Simulation summary

According to HSE06 hybrid DFT, rubidium zinc chloride (RbZn2Cl5) in C2 has a mean electron mass of 0.45 electron masses.
At the SG4 level, tantalum vanadium silicide (TaV2Si6) in C222 (under an applied pressure of 7.5 GPa) shows a density of states within about 0.2 eV of the Fermi level of 0.481 states/eV per atom.
According to DFT-LDA, Ni4BPb in P4/mmm has a volume of 12.3 Å³ per atom.
At the HSE06 hybrid DFT level, rubidium titanium tungsten nitride (Rb2TiWN4) in I-4 (under biaxial strain of -1% in the (001) plane) shows a mean electron mass of 0.56 electron masses.
According to r2SCAN meta-GGA, hafnium titanium nickel antimonide (HfTi2Ni4Sb4) in Ama2 (remark: doubtful) has a hole mass (harmonic mean over directions) of 0.633 m_e.
According to DFT (PBEsol), Ba2Ni3Sb2O2 in I4/mmm (remark: doubtful) has a largest spin moment on one atom of 0.566 μB.
At the revM11 level, rock-salt CdS in Fm-3m (+2.4% biaxial strain in the (111) plane) shows a calculated smallest direct gap of 7.273 eV. When unstrained CdS (hexagonal, P63mc) is measured, the band gap is 2.42 eV.
According to DFT (PBEsol), SnPb5S3Te3 in P3m1 (uniaxial strain ε = +2.4% along [0001]) has a volume of 29.0 Å³ per atom.
At the HSE06 hybrid DFT level, mercury bismuth phosphide (HgBiP) in R3m (remark: doubtful: it relaxed to a cell whose proportions differ from the given one's by over 8%) shows a lowest optical phonon at the zone centre (negative if imaginary) of 16.35 cm⁻¹.
According to rev-vdW-DF2, N in P63/mmc (+1% biaxial strain in the (0001) plane) has a mean electron mass of 1.85 electron masses.
According to DFT (PBEsol), ordered HgSn0.5Si0.5P2 in I-4 (lattice fixed to that of Hg2GeSiP4) has a shear modulus (Hill average) of 34.49 GPa, a Young's modulus (Hill average) of 92.81 GPa, an elastic constant C11 of 133.5 GPa, an elastic constant C12 of 82.51 GPa and an elastic constant C13 of 86.95 GPa.
At the TASK level, CdAsI in P21/m (-3% biaxial strain in the (001) plane) shows a density of states within about 0.2 eV of the Fermi level of 0.156 states/eV per atom.
At the r2SCAN+D3(BJ) level, niobium tin platinum selenide (NbSnPtSe6) in R3 (under an applied pressure of 1 GPa) shows a density of states within about 0.2 eV of the Fermi level of 0.388 states/eV per atom.
At the r2SCAN meta-GGA level, YIrAgAl5 in C2/m shows a shortest distance from Ag to its first shell of neighbours of 2.529 Å and a longest distance from Ag to its first shell of neighbours of 2.759 Å.
According to DFT (PBEsol), barium hafnium iron oxide (Ba2HfFeO6) in Fm-3m has an energy of formation of -2.75 eV per atom.
At the HSE06 hybrid DFT level, indium titanium copper oxide (In3TiCu2O6) in C2/m shows a density of states within about 0.4 eV of the Fermi level of 0.095 states/eV per atom.
According to DFT (PBEsol), scrutinyite-type tin(IV) oxide has a volume of 11.9 Å³ per atom. Experimentally, SnO2 (P42/mnm) has a volume of 11.92 Å³/atom (diffraction).
According to TASK, calcium vanadium oxide (CaVO2) in C2/m has a largest spin moment on one atom of 2.602 μB.
According to MACE-MPA-0 (machine-learned potential), ordered Ge0.5Sn0.25Si0.25O2 in Pmmm (uniaxial strain ε = -2% along [001]) has an energy relative to the unstrained cell of 5.035 meV/atom and a uniaxial stress, positive in tension of -8.319 GPa.
According to SevenNet-l3i5 (machine-learned potential), manganese phosphide (Mn3P) in I-4 (uniaxial strain ε = -0.8% along [001]) has an energy relative to the unstrained cell of 0.256 meV/atom and a uniaxial stress, positive in tension of -0.894 GPa.
At the DFT (PBEsol) level, TmNiGe in P63/mmc (on the lattice of TmAuGe) shows a net moment of 0.48 μB per atom.
At the DFT (PBEsol) level, barium niobium hafnium oxide (Ba3Nb2HfO9) in P-3m1 shows a volume of 13.7 Å³ per atom.
At the PET-OMat-S (machine-learned potential) level, intermetallic W4Ta3ReSn4 in Amm2 shows a volume of 19.9 Å³ per atom.
According to DFT-LDA, H5NCl2 in Imm2 has a shear modulus (Hill average) of 7.11 GPa, a Young's modulus (Hill average) of 19.59 GPa and a Poisson's ratio (Hill average) of 0.377.